{"formula": "tetragonal Ag5Au4", "sg": "I4/mmm", "xc": "DFT-r2SCAN", "unit-cell edge length a [angstrom]": 8.752, "lattice parameter c [angstrom]": 4.090, "density [g/cm³]": 14.07, "mean nearest-neighbor separation [angstrom]": 2.897}
{"formula": "tetragonal Al2GeO2", "sg": "I4/mmm", "xc": "BLYP", "mean density of states in a window of roughly ±0.2 eV centred on E_F [states/eV per atom]": 0.274}
{"formula": "tetragonal Mg2SnTe4", "sg": "I-42m", "xc": "WC", "conduction-band effective mass [m0]": 0.47}
{"formula": "MgAuP", "sg": "P63/mmc", "xc": "LDA (VWN)", "mean density of states in a window of roughly ±0.2 eV centred on E_F [states/eV per atom]": 0.214}
{"formula": "rhombohedral CuF6Gd", "sg": "R-3m", "xc": "PBEsol+DMFT", "largest long-lived d-shell local moment in the paramagnetic state [μB]": 1.783, "largest instantaneous d-shell magnetic moment [μB]": 1.833}
{"formula": "Re3Si", "sg": "Fm-3m", "xc": "DFT-r2SCAN", "mean density of states in a window of roughly ±0.2 eV centred on E_F [states/eV per atom]": 0.682, "average electron speed at the Fermi level [10⁵ m/s]": 4.299, "Hill-averaged shear modulus G_H [GPa]": 64.15, "Young's modulus (Voigt–Reuss–Hill average) [GPa]": 181.0, "C11 [GPa]": 413.2, "C12 [GPa]": 299.9}
{"formula": "tetragonal CaPt2SiZn", "sg": "P4/nmm", "xc": "DFT-HSE06", "lowest zone-center optical phonon frequency (negative if imaginary) [1/cm]": 57.27}
{"formula": "orthorhombic CoGe3Pd2Zr3", "sg": "Amm2", "xc": "TPSS", "mean density of states in a window of roughly ±0.2 eV centred on E_F [states/eV per atom]": 0.703}
{"formula": "trigonal S2Se4V2W", "sg": "P3m1", "case": "NSP calculation", "xc": "DFT (LDA)", "remark": "doubtful: it includes the strain energy of another functional's geometry", "ΔE with respect to the FM-initialized state [meV per V atom]": -5.12}
{"formula": "Ta3Ni4", "sg": "I4/mmm", "case": "+2% uniaxial strain along [100]", "xc": "MACE-MPA-0 (machine-learned potential)", "E_strain [meV atom⁻¹]": 1.810, "uniaxial stress (+ tensile, − compressive) [GPa]": 2.066}
{"formula": "VAu2", "sg": "Cmcm", "xc": "MACE-MPA-0 (machine-learned potential)", "volume [Å3/atom]": 16.7, "observed": "volume = 15.93 Å³/atom (diffraction)"}
{"formula": "orthorhombic CSe2", "sg": "Pnma", "xc": "HSE06+D3", "longest C bond length in the first coordination shell [angstrom]": 1.688}
{"formula": "orthorhombic CuKS3U", "sg": "Cmcm", "case": "uniaxial [001] strain of +1.5%, laterally clamped", "xc": "DFT-HSE06", "largest local magnetic moment (spin contribution) [μB]": 1.878}
{"formula": "rhombohedral Ag8In3Sn", "sg": "R3m", "xc": "PET-MAD-S 1.6 (machine-learned potential)", "heat of formation [eV per atom]": 0.06}
{"formula": "post-perovskite MgO3Si", "case": "uniaxially strained by +2.4% along [100]", "xc": "AK13", "remark": "doubtful", "directionally averaged hole effective mass (harmonic mean) [m0]": 1.785}
{"formula": "tetragonal Be3Cd2O5", "sg": "I-4m2", "xc": "DFT-HSE06", "calculated E_gap [eV]": 2.82}
{"formula": "monoclinic O5RaSr4", "sg": "C2/m", "xc": "DFT-HSE06", "calculated E_gap [eV]": 4.32}
{"formula": "tetragonal CoCsO4Rb2", "sg": "I-4m2", "xc": "PBE0", "largest local magnetic moment (spin contribution) [μB]": 2.113}
{"formula": "orthorhombic Cr2InMo3V6", "sg": "Immm", "xc": "DFT-HSE06", "calculated E_gap [eV]": 0.00}
{"formula": "rhombohedral CoRuZr2", "sg": "R-3m", "xc": "DFT-PBEsol", "remark": "not the ground state", "volume [Å3/atom]": 16.3}
{"formula": "C6H18AlCl3N2", "sg": "Pnma", "case": "+2% uniaxial strain along [100]", "xc": "B1WC", "calculated minimum direct band gap [eV]": 7.364}
{"formula": "TaRuPd4", "sg": "F-43m", "xc": "DFT (LDA)", "calculated E_gap [eV]": 0.00}
{"formula": "tetragonal BrFNa", "sg": "I4/mmm", "case": "with the lattice vectors of NaClF", "xc": "DFT-PBEsol", "conduction-band effective mass [m0]": 0.62}
{"formula": "tetragonal AlMoV2", "sg": "P4_2/mmc", "xc": "DFT-r2SCAN", "volume [Å3/atom]": 14.2}
{"formula": "orthorhombic Au5Cr2Si", "sg": "Pbam", "xc": "PET-OMat-S (machine-learned potential)", "remark": "not the ground state", "incompressibility [GPa]": 115}
{"formula": "rhombohedral Al3GaInP5", "sg": "R3m", "case": "biaxial ε_∥ = +1.2%, (0001) plane", "xc": "DFT-PBEsol", "directionally averaged hole effective mass (harmonic mean) [m0]": 0.317, "E_strain [meV atom⁻¹]": 3.207, "average in-plane stress (σ_xx + σ_yy)/2 (tensile > 0) [GPa]": 2.022}
{"formula": "tetragonal Al3Sc5", "sg": "P4/mmm", "xc": "DFT-r2SCAN", "mean density of states in a window of roughly ±0.2 eV centred on E_F [states/eV per atom]": 0.769}
{"formula": "tetragonal Fe5MnNi2", "sg": "I4/mmm", "xc": "DFT-PBEsol", "magnetic moment [μ_B/atom]": 1.94}
{"formula": "VHf2SeS5", "sg": "Cm", "case": "at 2 GPa", "xc": "r²SCAN+rVV10", "volume [Å3/atom]": 20.3}
{"formula": "monoclinic AlGaNi2Sn", "sg": "P2_1/m", "xc": "mBEEF", "mean density of states in a window of roughly ±0.4 eV centred on E_F [states/eV per atom]": 0.241}
{"formula": "orthorhombic FeNi2PtSi5", "sg": "Imm2", "xc": "DFT-PBEsol", "remark": "doubtful", "largest local magnetic moment (spin contribution) [μB]": 0.231}
{"formula": "cubic HfNaNbO6Sr", "sg": "F-43m", "case": "biaxial ε_∥ = +1%, (001) plane", "xc": "DFT-r2SCAN", "conduction-band effective mass [m0]": 0.53}